When filled skutterudite PrFe4P12 is calculated with revPBE, the lattice constant a is 7.856 Å. In experiments on PrFe4P12 (Im-3), a = 7.813 Å (diffraction).

We ran DFT-PBE on ScAu2 (I4/mmm, tetragonal) and found that its lattice constant a is 3.568 Å and its lattice constant c is 8.819 Å. As measured, it has a = 3.508, c = 8.725 Å (MoSi2 type).